Simulation summary

Within DFT-HSE06, ScTa3Zr2 (space group P-62m, #189) is found to have an average DOS within approximately ±0.2 eV of the Fermi level of 0.901 states/eV per atom.
Cs4BaSr3Bi4 (space group I-42m, #121) was studied in DFT-PBEsol, where its V/N equals 49.5 Å^3/atom.
Mg2Hg2SSeTe2 (space group Cmm2, #35) (on the lattice of Cd2Hg2SSeTe2) was studied in PET-OMAD-S (machine-learned potential) (remark: without LO-TO splitting), where its highest phonon wavenumber at q = 0 (without LO–TO splitting) equals 301 1/cm.
Within DFT-PBEsol, K4ZnSb2 (space group R-3m, #166) is found to have a polycrystalline shear modulus in the Voigt-Reuss-Hill approximation of 5.81 GPa, a VRH Young's modulus of 15.25 GPa, an elastic constant C11 of 24.51 GPa, an elastic constant C12 of 7.80 GPa and an elastic constant C13 of 5.83 GPa.
LiGeP (space group R3m, #160) was studied in DFT-r2SCAN (remark: doubtful: two programs disagree under PBEsol), where its lattice thermal conductivity (κ_xx + κ_yy + κ_zz)/3 at 300 K equals 3.691 W/(m K), its κ_ph(300 K) perpendicular to the c axis equals 4.798 W/(m K) and its mean κ_lat of the monoisotopic crystal at T = 300 K equals 3.760 W/(m K).
Within DFT-PBEsol, RhPt3 (space group P4/mmm, #123) (remark: without LO-TO splitting) is found to have a highest phonon wavenumber at q = 0 (without LO–TO splitting) of 213 1/cm.
Within DFT-PBEsol, Sc3Cu2 (space group I4/mmm) (at 4 GPa) is found to have a V/N of 17.4 Å^3/atom.
NiPt (space group Pm-3m, #221) was studied in LAK (remark: doubtful), where its avg. Fermi velocity v_F equals 3.227 10⁵ m/s.
Within DFT-HSE06, Y2AuGe (space group Amm2, #38) (on the lattice of Y2PdGe) is found to have an average DOS within approximately ±0.2 eV of the Fermi level of 0.318 states/eV per atom and an avg. Fermi velocity v_F of 4.755 10⁵ m/s.
Within HSE12s, Pb3S2Se (space group P4/mmm, #123) is found to have a calculated electronic band gap of 0.64 eV.
Lu2Si2Se7 (space group C2/m) was studied in DFT-PBEsol (remark: without LO-TO splitting), where its highest phonon wavenumber at q = 0 (without LO–TO splitting) equals 420 1/cm.
VRh3 (space group Pm-3m, #221) (+1.5% uniaxial strain along [111]) was studied in DFT-HSE06, where its V/N equals 13.3 Å^3/atom. As measured, unstrained VRh3 (Pm-3m) has a volume of 13.66 Å³/atom (diffraction).
Within DFT-PBEsol, LuCuNO (space group P4/mmm, #123) is found to have a frequency of the lowest Γ-point optical mode (negative values denote imaginary frequencies) of 40.87 1/cm.
Within r²SCANh, lunar caustic (space group R-3c, #167) (+1.5% shear strain between [0001] and [11-20]) is found to have a calculated electronic band gap of 2.97 eV.
Within AM05, CsNaMoCl6 (space group P312, #149) is found to have a magnetic moment per atom of 0.22 μB/atom.
Within DFT-HSE06, CdMn2SnO6 (space group R3, #146) is found to have a unit-cell parameter a of 5.236 Å, a lattice parameter c of 14.54 Å, a density of 6.306 g cm⁻³ and a mean nearest-neighbour distance of 1.976 Å.